When trigonal ordered Mg0.5Zn0.5O (P3m1) (uniaxially strained by -0.8% along [11-20]) is calculated with PBE, the mean transverse normal strain is 0.281 %.
When orthorhombic TiWAl4 (Amm2) is calculated with PBE, the V/N is 15.7 Å3/atom.
When monoclinic Pb3Sn2TiO9 (Pm) is calculated with PBEsol, the calculated lowest direct bandgap is 1.998 eV.
When rhombohedral NbMoN2 (R-3m) is calculated with r²SCAN, the DOS within ~0.2 eV of EF is 0.632 states/eV per atom and the average electron speed at the Fermi level is 5.590 10⁵ m/s.
We ran PBEsol on Pb3Sn2S7 (I4/mmm) and found that its formation energy is -0.25 eV atom⁻¹.
We ran PBEsol on rhombohedral ScAlO3 (scandium orthoaluminate) (R3c) (-1.5% biaxial strain parallel to (0001)) and found that its V/N is 9.6 Å3/atom. In experiments on unstrained ScAlO3 (Pnma), the volume is 9.30 Å³/atom (293 K, diffraction).
We ran SevenNet-0+D3(BJ) (machine-learned potential) on triclinic ordered Cd0.5Zn0.5PtF6 (P-1) (-4.5% biaxial strain parallel to (001)) and found that its V/N is 12.9 Å3/atom.
When triclinic SbNbO4 (P-1) is calculated with r²SCAN, the V/N is 14.0 Å3/atom. In the lab, SbNbO4 (Pna21) shows a volume of 13.47 Å³/atom (diffraction).
We ran PBEsol on TiMoN (I41md) (+1.2% uniaxial strain along [100]) and found that its lattice parameter c is 8.046 Å, its calculated density is 7.357 g cm⁻³, its ⟨dNN⟩ is 2.037 Å, its minimum distance from N to its nearest neighbors is 2.023 Å, its d_max from N to its first coordination shell is 2.122 Å and its mean transverse normal strain is -0.389 %.
We ran PBEsol on tetragonal CdIn2Se4 (cadmium indium selenide) (I-42m) and found that its length of lattice vector a is 5.772 Å, its lattice parameter c is 11.77 Å, its calculated density is 5.573 g cm⁻³, its ⟨dNN⟩ is 2.614 Å, its minimum distance from In to its nearest neighbors is 2.608 Å and its d_max from In to its first coordination shell is 2.608 Å. Experimentally, CdIn2Se4 (P-42m) has a density of 5.54 g/cm³ (direct experimental density, not x-ray).
When tetragonal MoTiS4 (P-4m2) is calculated with PBEsol, the DOS within ~0.2 eV of EF is 0.575 states/eV per atom, the spin polarisation in the vicinity of the Fermi level is 38.20 % and the maximum spin magnetic moment on a single atom is 1.234 Bohr magnetons.
When trigonal Ru2Ni (P-3m1) is calculated with PET-OMat-S (machine-learned potential), the V/N is 13.0 Å3/atom.
We ran PBEsol on ZrNbN2 (P4/mmm) (remark: doubtful) and found that its average electron speed at the Fermi level is 8.254 10⁵ m/s.
We ran PW91 on orthorhombic Ag5CuIn2 (Pmm2) and found that its V/N is 18.5 Å3/atom.
When trigonal Ru2Rh3Co3 (P3m1) is calculated with PBE, the magnetic moment per atom is 0.75 μB per atom.
When hexagonal KCo2Hg9 (P6/mmm) (+2% uniaxial deformation along [1-100], cell otherwise fixed) is calculated with PET-OMat-S (machine-learned potential), the E_strained − E_unstrained is 1.518 meV/atom and the uniaxial stress σ (positive in tension) is 0.915 GPa.
We ran PBEsol on rhombohedral Ti2NbTa2C5 (R3m) (uniaxially strained by -2% along [1-100]) and found that its V/N is 10.5 Å3/atom.
When tetragonal TiTaRuAl (P4mm) is calculated with PET-OMat-S (machine-learned potential), the V/N is 16.0 Å3/atom.
When hexagonal ErNb (P-6m2) is calculated with PBEsol, the formation energy is 0.41 eV atom⁻¹.
When tetragonal ordered Sr0.5Ca0.5ZrO3 (P4/mmm) is calculated with PBE, the calculated density is 4.704 g cm⁻³, the ⟨dNN⟩ is 2.243 Å, the length of lattice vector a is 4.154 Å, the lattice parameter c is 8.307 Å and the average nearest-neighbor distance at the 6-coordinate Zr site is 2.077 Å.
We ran SCAN on alpha-manganese monotelluride (ε_biax = +2.4% in the (0001) plane, all other strains zero) and found that its maximum spin magnetic moment on a single atom is 4.188 Bohr magnetons. Experiment gives unstrained MnTe (NiAs type, P63/mmc) an ordered moment of 5 μB (for Mn).
We ran PBE on trigonal ordered Sn0.25Si0.25Ge0.5 (P3m1) (uniaxially strained by +1.2% along [11-20]) and found that its mean transverse normal strain is -0.238 %.
We ran PBEsol on PbAl2HfO6 (P4/mmm) (remark: doubtful) and found that its orientationally averaged effective hole mass (harmonic average) is 0.460 mₑ.
We ran PET-MAD-S 1.6 (machine-learned potential) on monoclinic ordered Au2PbP1.5Sb0.5 (Cm) and found that its wavenumber of the lowest-lying optical phonon at the Brillouin zone centre (negative if imaginary) is 17.81 cm⁻¹.